Crystal; Space group; Case; experimental value; Theory; Remark; Calculated Eg [eV]
Au4As4SeS3; P1; -; -; HSE06+D3; -; 0.93
CdHg4SSe4; I-4m2; (100)-oriented surface, 4.3 Å thick; -; r²SCAN; -; 1.43
Nb2W; I4/mmm; (001)-oriented surface, 19.4 Å thick; -; HSE; -; 0.00
ScHfCo2; P4/mmm; (110)-oriented surface, 8.8 Å thick; -; GGA-PBEsol; -; 0.00
AuAg; Pmma; (001)-oriented surface, 20.0 Å thick; -; HSE; -; 0.00
SrTiN2; P4/nmm; (100)-oriented surface, 9.6 Å thick; bulk SrTiN2 (P4/nmm): band gap = 1.63 eV (polycrystal, optical absorption edge); GGA-PBEsol; -; 1.23
SnSe2; C2/m; -; SnSe2 (P-3m1): band gap = 1.02 eV; HSE06+D3(BJ); -; 1.30
ScVO3; R-3; (10-11) surface, 8.5 Å film; -; HSE; -; 2.57
Ca4Sn2N; I41/amd; (001) surface, 14.3 Å film; -; r²SCAN; -; 0.00
Cd4FeOSe4; I-4; -; -; r²SCAN; doubtful: the run may have ended in a false, metastable or unconverged electronic or spin state; 0.00
PbS2; Pnnm; -; -; HISS; -; 1.38
YbBr2; Pbcn; (110) surface, 10.1 Å film; -; HSE12s; -; 4.06
Hf3Zr2CN4; I4/mmm; -; -; HSE12s; -; 0.00
Zn2In4SeS7; Pm; -; -; HSE06+D3(BJ); -; 1.17
CaLaYAg; P4mm; (110) surface, 10.2 Å film; -; HSE; -; 0.00
wolframite-type FeVO4; P2/c; (001) surface, 4.8 Å film; bulk FeVO4 (phase I, P-1): band gap = 2.1 eV; HISS; not the ground state; 4.07
La2PdCuGe2; P-6m2; -; -; optB88-vdW; -; 0.00
Hf2IrSi2; P4/mbm; (100)-oriented surface, 6.2 Å thick; -; DFT-LDA; -; 0.00
InAlS2Se; Cmc21; -; -; DFT-LDA; -; 1.51
Pb3SnS4; R-3m; (10-10)-oriented surface, 3.6 Å thick; -; HSE; -; 1.29
Ta3Mo4; R-3m; (0001)-oriented surface, 13.0 Å thick; -; HSE; -; 0.00
MgPb2SnSe4; C2/m; (010) surface, 8.3 Å film; -; HSE; -; 1.77
Be2SiCN4; I-4; -; -; TPSS; -; 3.75
AuSb; Fm-3m; -; -; BEEF-vdW; -; 0.00